Simulation summary

Within evGW0@r2SCAN, PbZn2STe2 (#44) is found to have a theoretical minimum direct band gap of 1.969 eV.
Within HSE06 hybrid DFT, HfZrSi2C4 (P3m1) is found to have a theoretical minimum direct band gap of 1.509 eV and an optical transition energy (median) of 4.783 eV.
reidite (zirconium silicate) (#88) (at a pressure of 4 GPa) was studied in r2SCAN meta-GGA, where its theoretical minimum direct band gap equals 4.868 eV.
Ag3HfF7 (#8) (under uniaxial strain of -1.2% in the [100] direction) was studied in DFT (PBEsol), where its theoretical minimum direct band gap equals 1.385 eV.
Within r2SCAN meta-GGA, Ga2CuAgO4 (#187) is found to have a theoretical minimum direct band gap of 1.483 eV.
Within DD-r2SCANH, Al4GaN5 (I-4) is found to have a theoretical minimum direct band gap of 5.773 eV.
Within DD-r2SCANH, C3Cl3N3 (#15) (at a pressure of 4 GPa) is found to have a theoretical minimum direct band gap of 6.454 eV.
zinc telluride (#181) (ε_biax = -1% in the (10-10) plane) was studied in r2SCANh, where its theoretical minimum direct band gap equals 1.423 eV. As measured, unstrained ZnTe (F-43m) has a band gap of 2.26 eV.
Li6Ba4TaNbN8 (#5) was studied in LC-ωPBE, where its theoretical minimum direct band gap equals 8.734 eV and its optical transition energy (median) equals 12.39 eV.
Within DFT (PBEsol), Ag2ZnBr4 (#39) (lattice parameters set to Ag2ZnCl4 values) is found to have a theoretical minimum direct band gap of 1.151 eV.
NaInHfF6 (#149) (+3% biaxial strain in (10-10), no Poisson relaxation) was studied in GLLB-SC, where its theoretical minimum direct band gap equals 7.945 eV.
gallium(II) sulfide (#166) (at a pressure of 4 GPa) was studied in r2SCANh, where its theoretical minimum direct band gap equals 2.844 eV. As measured, GaS (3-layer polytype, R-3m) has a band gap of 2.55 eV (film, room-temperature photoluminescence).